DFT results

Calculations on a (102)-oriented surface of tetragonal lithium neodymium antimonide (LiNdSb2) [P4/nmm] with r²SCAN yield a surface energy of 0.72 J/m².
With r²SCAN+rVV10, we obtain for monoclinic Ge3TeSe2 [C2/m] a formation energy of -0.17 eV per atom.
With r²SCAN, we obtain for tetragonal intermetallic CaHg5In2 [I4/mmm] a density of 10.54 g/cm³, an energy above competing phases of 7 meV/atom and a states at Fermi level of 0.36 per eV per atom.
With r²SCAN, we obtain for monoclinic SiPN3 [P21] a lattice thermal conductivity along a at 300 K by the Boltzmann equation in r2SCAN of 112.62 W/(m K), a lattice thermal conductivity along b at 300 K by the Boltzmann equation in r2SCAN of 118.31 W/(m K), a lattice thermal conductivity along c at 300 K by the Boltzmann equation in r2SCAN of 109.97 W/(m K), a free path beyond which half of the heat is carried at 300 K by the Boltzmann equation in r2SCAN of 276.2 nm, a mean lattice thermal conductivity with one isotope of each element at 300 K by the Boltzmann equation in r2SCAN of 113.42 W/(m K) and a share of the heat-carrying phonons' scattering that is by four-phonon collisions at 300 K by the Boltzmann equation in r2SCAN of 4.4 %.
With HSE, we obtain for orthorhombic AlYGeO5 [Pbam] a volume of 10.5 Å³ per atom.
With r²SCAN+rVV10, we obtain for In3AsTe6 [P-1] a computed least direct gap of 0.70 eV.
Calculations on tetragonal intermetallic Ta4Mo [I4/mmm] with r²SCAN yield a net magnetic moment of 0.00 μB per atom.
Calculations on rhombohedral Bi4Te3S3 [R3m] with vdW-DF-cx yield a computed least direct gap of 0.32 eV. As measured, Bi2Te1.5S1.5 (alloy, R-3m) has a band gap of 0.2 eV (ARPES at 10-80 K).
With r²SCAN's bands fitted to HSE06's (with spin-orbit coupling), we obtain for orthorhombic mercury zinc sulfide (Hg2ZnS3) [Cmc21] a band gap of the bands used, in HSE06 with spin-orbit coupling of 1.25 eV.
With r²SCAN, we obtain for Pd2AuHg [Fm-3m] a width of the hyperbolic range of photon energy of 0.00 eV, a chroma C* of 6.8, a lightness L* of 81, a redness a* of -1, a yellowness b* of 7 and a least plasma energy over polarisations of 5.82 eV.
With r²SCAN, we obtain for trigonal barium palladium arsenide (Ba2Pd12As7) [P-3] a Fermi velocity of 2.88 10⁵ m/s.
With r²SCAN, we obtain for LaPd2Ga3 [P6/mmm] a phonon-limited resistivity at 300 K along the best direction in r2SCAN, with any correction for spin-orbit coupling of 18.95 μΩ cm.
With HSE06 with spin-orbit coupling where it matters, at 300 K, we obtain for trigonal ZnLaGeH [P3m1] a density-of-states mass of the electrons in HSE06 of 0.43 mₑ.
Calculations on the (010) surface of Ga3SiCN3 [Pm] with r²SCAN (remark: may be polar) yield a surface energy of 2.38 J/m².
Calculations on CuV2O6 [P-1] with r²SCAN+U with the gap of HSE06, with independent particles yield a film's extinction coefficient k at 248 nm of 0.81 and a film's refractive index n at 248 nm of 3.01.
With r²SCAN+rVV10, we obtain for monoclinic scandium indium chloride (ScIn2Cl5) [C2/c] a net magnetic moment of 0.00 μB per atom.
With r²SCAN, we obtain for tetragonal scandium silver oxide (Sc3AgO) [P4/mbm] (non-spin-polarized) a formation energy of -1.44 eV per atom.
Calculations on rock-salt MgS [Fm-3m] with r²SCAN yield a lattice thermal conductivity in its best direction at 300 K by the Boltzmann equation in r2SCAN of 16.96 W/(m K).
With r²SCAN+rVV10, we obtain for a (041)-oriented surface of orthorhombic calcium gallium arsenide (Ca5Ga2As6) [Pbam] a surface energy of 0.87 J/m².
With r²SCAN+rVV10, we obtain for zinc blende BePo [F-43m] a computed least direct gap of 2.25 eV.
Calculations on half-Heusler PtYSb (temperature: 300) with HSE yield a lattice thermal conductivity in its best direction at 300 K by the Boltzmann equation in HSE06 of 5.11 W/(m K), a mean lattice thermal conductivity with one isotope of each element at 300 K by the Boltzmann equation in HSE06 of 5.14 W/(m K), a share of the heat-carrying phonons' scattering that is by four-phonon collisions at 300 K by the Boltzmann equation in HSE06 of 6.2 %, a free path beyond which half of the heat is carried at 300 K by the Boltzmann equation in HSE06 of 37.9 nm, a lattice thermal conductivity along a at 300 K by the Boltzmann equation in HSE06 of 5.11 W/(m K) and a lattice thermal conductivity along b at 300 K by the Boltzmann equation in HSE06 of 5.11 W/(m K).
With r²SCAN+rVV10, we obtain for tetragonal platinum indium antimonide (Pt7InSb2) [I4/mmm] a volume of 17.9 Å³ per atom.
With r²SCAN, we obtain for a (001)-oriented surface of tetragonal intermetallic MnFe5Al6 [P4/mmm] a surface energy of 2.34 J/m².
With r²SCAN+rVV10, we obtain for MgZrN2 [I41/amd] a lattice thermal conductivity in its best direction at 300 K by the Boltzmann equation in r2SCAN of 14.50 W/(m K).
Calculations on monoclinic dysprosium manganese palladium oxide (Dy2MnPdO6) [P21/c] with r²SCANh yield a density of 8.52 g/cm³.
Calculations on triclinic strontium copper oxide (Sr16Cu8O23) [P-1] with r²SCAN+U yield a density of 5.43 g/cm³ and an energy above competing phases of 13 meV/atom.
With r²SCAN, we obtain for tetragonal intermetallic ZrGa [I41/amd] a formation energy of -0.73 eV per atom.
With r²SCAN+DMFT at 600 K with a fixed double counting, we obtain for orthorhombic intermetallic Y2FeCo2 [Immm] a resistivity's change with a tenth of the assumed scattering rate of 24 %, a paramagnet's power factor at 600 K by DMFT of 0.2 μW/(cm K²) and an electrons' thermal conductivity at 600 K by DMFT of 12.96 W/(m K).
With r²SCAN, we obtain for a (30-1)-oriented surface of monoclinic Ca2Ge2As3P [C2] (remark: perhaps lowered by a distortion) a surface energy of 0.57 J/m².
With r²SCAN+rVV10, we obtain for orthorhombic HfCaO3 a volume of 12.6 Å³ per atom.
Calculations on monoclinic CdAsP [C2] with r²SCAN+rVV10 yield a formation energy of -0.14 eV per atom.
Calculations on Heusler AlTiCu2 with revTPSS yield a formation energy of -0.31 eV per atom.